1. rhombohedral Zr2VMo2 (R-3m, #166), keeping the Ti2VMo2 lattice: r²SCAN (remark: without LO-TO splitting) highest-frequency Γ mode without LO–TO splitting 286 cm-1
2. rhombohedral CdHgSeTe (R3m, #160), +2% equibiaxial strain in (0001): Stillinger-Weber (force field) lowest Γ-point phonon frequency excluding acoustic modes (imaginary reported as negative) 32.88 cm-1
3. Ag3AuTeSe (R3), -1.6% biaxial strain in the (0001) plane: PET-MAD-S 1.6 (machine-learned potential) volume 23.6 Å³ per atom
4. monoclinic K2InCl5 (C2, #5): AM05 enthalpy of formation -1.53 eV/atom
5. tetragonal CsRb3Pd2H8 (P-4, #81): PBEsol theoretical VBM–CBM gap 3.05 eV
6. MgZn4SSe4 (I-4m2), +1% uniaxial strain along [001]: DD-r2SCANH theoretical VBM–CBM gap 3.19 eV
7. trigonal Fe2In3 (P-3m1, #164): HSE06 (remark: without LO-TO splitting) highest-frequency Γ mode without LO–TO splitting 210 cm-1
8. AgIn2Sn (Cm): optB88-vdW average electron speed at the Fermi level 9.570 10⁵ m/s
9. orthorhombic Ge7C (Pmm2, #25): LDA (remark: without LO-TO splitting) highest-frequency Γ mode without LO–TO splitting 602 cm-1
10. Ag3AlGa2Se6 (C2): r²SCAN ρ_calc 5.390 g cm⁻³, ⟨dNN⟩ 2.479 Å, a 13.88 Å, cell parameter along the b axis 5.582 Å, unit cell dimension c 8.457 Å, β angle of the conventional unit cell 115.0 deg
11. Fe2Pd (Fd-3m): EAM (force field) lowest Γ-point phonon frequency excluding acoustic modes (imaginary reported as negative) 83.64 cm-1
12. triclinic CdNSe2S (P-1, #2): r2SCAN+D3(BJ) ρ_calc 5.245 g cm⁻³, ⟨dNN⟩ 1.950 Å, a 5.959 Å, cell parameter along the b axis 5.981 Å, unit cell dimension c 7.308 Å, average nearest-neighbor distance for selenium atoms 1.876 Å
13. Zr2Pt2GeSi (R3m): PBEsol volume 18.9 Å³ per atom
14. monoclinic Ag2Al2STeSe2 (C2, #5), -0.5% equibiaxial strain in (001): mBEEF theoretical VBM–CBM gap 2.01 eV
15. TiSiO4 (I41/amd): MS1 volume 9.8 Å³ per atom
16. D019 MoIr3, (11-20)-plane biaxial strain: +2.4%, cell clamped out of plane: WC theoretical VBM–CBM gap 0.00 eV
17. tetragonal La2PSe (P4/mmm, #123): LDA+SOC volume 26.4 Å³ per atom
18. tetragonal BaAu2BAs (I4mm, #107): r²SCAN ρ_calc 8.608 g cm⁻³, ⟨dNN⟩ 2.312 Å, a 4.242 Å, unit cell dimension c 13.23 Å, average Au-site bond length (2 nearest neighbors) 2.217 Å
19. orthorhombic Hf3TaCN3 (Immm, #71): SCAN+rVV10 near-Fermi-level density of states (DOS, window half-width ≈ 0.2 eV) 0.272 states/eV per atom
20. orthorhombic BeMgCd2Te2Se2 (Cmm2, #35): PBEsol K0 49 GPa
21. hexagonal MoPdGe (P-62m, #189): PBEsol elastic modulus C33 266.6 GPa, elastic modulus C44 100.5 GPa, ν (Hill average) 0.339, isotropic aggregate VP 5.597 km s⁻¹, polycrystalline shear wave velocity 2.760 km s⁻¹, θD^el 375.1 K
22. monoclinic NiWO4, +0.75% equibiaxial strain in (010): HSE06 (remark: not the ground state) largest atomic spin magnetic moment 1.761 μ_B, total energy per atom referenced to zero strain 1.083 meV atom⁻¹, average of the two in-plane principal stresses (tension taken as positive) 2.168 GPa [expt.: unstrained NiWO4 (P2/c): ordered moment = 2.25 μB (single crystal, for Ni, single-crystal neutron diffraction)]
23. hexagonal KCaScF6 (P-6, #174): PBEsol ρ_calc 3.632 g cm⁻³, ⟨dNN⟩ 2.235 Å, a 6.127 Å, unit cell dimension c 3.349 Å, average K-site bond length (6 nearest neighbors) 2.621 Å
24. monoclinic MoVSi2 (P2/m, #10), keeping the TiVSi2 lattice: LDA near-Fermi-level density of states (DOS, window half-width ≈ 0.2 eV) 0.761 states/eV per atom, average electron speed at the Fermi level 5.007 10⁵ m/s
25. trigonal Sr2SI2 (P-3m1, #164): LDA theoretical lowest direct band-gap energy E_dir 3.089 eV
26. trigonal In4PSb3 (P3m1, #156): SevenNet-0 (machine-learned potential) (remark: without LO-TO splitting) highest-frequency Γ mode without LO–TO splitting 283 cm-1
27. chalcopyrite GaAlP2, +3% equibiaxial strain in (001): MACE-MPA-0 (machine-learned potential) volume 21.3 Å³ per atom
28. orthorhombic MnPd5 (Cmmm, #65): HSE06 enthalpy of formation -0.40 eV/atom
29. triclinic Ga3Al2Bi4Sb (P1, #1): PET-OMat-S (machine-learned potential) volume 33.0 Å³ per atom
30. monoclinic Mg2CdZnSeS3 (Cm, #8): HSE06 theoretical VBM–CBM gap 3.19 eV
31. tetragonal Ge2CSi5 (I-4, #82): HSE06 theoretical VBM–CBM gap 0.82 eV
32. Ba2LiCu (P4/mmm): PBEsol (remark: without LO-TO splitting) highest-frequency Γ mode without LO–TO splitting 217 cm-1